At the r2SCAN level, monoclinic CaMnSi₃O₈ (Pc) shows a magnetic moment of 0.39 μB/atom.

According to PBEsol, trigonal InGaP₂ (P3m1) (uniaxial strain ∥ [0001]: +1%) has a mean atomic volume of 22.8 A^3/atom.

According to MACE-MPA-0 (machine-learned potential), rhombohedral CdBe₄S₄Te (R3m) has a minimum optical phonon frequency ω_min at the Γ point (imaginary modes negative) of 42.04 cm⁻¹.

At the HSE06@PBE level, alpha-LiAlO₂ (uniaxial strain ∥ [0001]: -0.5%) shows a calculated minimum direct band gap of 8.150 eV.

At the LDA level, Al2SbBi (P4mm) (remark: doubtful) shows a mean Fermi speed of 4.540 10⁵ m/s.

According to r²SCAN+D3(BJ), rhombohedral BiSbSe₃ (R3m) (remark: doubtful: the gap is so narrow that the bands may be crossed or inverted) has a calculated band gap of 0.14 eV.

At the PBE0 level, tetragonal ScBiO₂Se (I4mm) shows a calculated band gap of 2.82 eV.

According to PET-MAD-S 1.6 (machine-learned potential), CsRbNaScF6 (P4/nmm) has a K_0 of 42 GPa.

At the PBEsol level, tetragonal Sr₂FeO₃Cl (P4/nmm) (uniaxial strain ∥ [110]: +3%) shows a highest spin moment of any atom of 3.514 Bohr magnetons, a ΔE vs. the undeformed cell of 6.316 meV atom⁻¹ and a stress along the uniaxial loading direction (positive for tension) of 4.619 GPa. Measurements on Sr2FeO3Cl (P4/nmm) find an ordered moment of 3.93 μB (for Fe, at 4 K, by neutron diffraction, on a powder).

At the PET-OMat-S (machine-learned potential) level, Y2MnNiPb2 (P-4m2) (remark: without LO-TO splitting) shows a highest optical phonon frequency at Γ of 207 cm⁻¹.

According to PBE, tetragonal Mg₂SnSiN₄ (I-4) (uniaxially strained by +1.6% along [001], zero transverse strain) has a mean nearest-neighbour (NN) spacing of 1.906 Å, a smallest first-neighbour distance of magnesium of 2.103 Å and a distance from Mg to its farthest first-shell neighbor of 2.143 Å.

According to PBE, rhombohedral LaAl₂BiO₆ (R32) (remark: doubtful: it includes the strain energy of another functional's geometry) has a formation energy of -2.80 eV atom⁻¹.

According to PBEsol, orthorhombic Zr₃TiSe₈ (Amm2) (remark: doubtful: it relaxed to a cell whose proportions differ from the given one's by over 8%) has a formation energy of -1.15 eV atom⁻¹.

At the vdW-DF-cx level, tetragonal SnSi₃ (P-4m2) shows a C33 of 115.9 GPa, a C44 of 52.15 GPa, a Voigt-Reuss-Hill Poisson ratio ν_VRH of 0.242, a Vickers hardness H_V from an empirical formula of 6.677 GPa, a polycrystalline longitudinal elastic wave velocity v_l of 6.069 km/s and a S-wave velocity of the polycrystalline material of 3.542 km/s.

According to PET-MAD-S 1.6 (machine-learned potential), Na2In2GeS6 (Cc) (-1.6% uniaxial strain along [001]) has a mean atomic volume of 25.5 A^3/atom. Experiment gives unstrained Na2In2GeS6 (Cc) a volume of 25.07 Å³/atom (293 K, diffraction).

According to rev-vdW-DF2, FeSe (P4/nmm) (remark: doubtful) has a lattice parameter a of 3.643 Å, a unit cell dimension c of 5.472 Å, a crystal density of 6.166 g/cm3, a mean nearest-neighbour (NN) spacing of 2.300 Å and a d_min(Fe–any atom) of 2.300 Å. As measured, FeSe (P4/nmm) has a = 3.772 Å (tetragonal, PbFCl-like, powder, 300 K, X-ray PDF refinement) and a density of 6.78 g/cm³.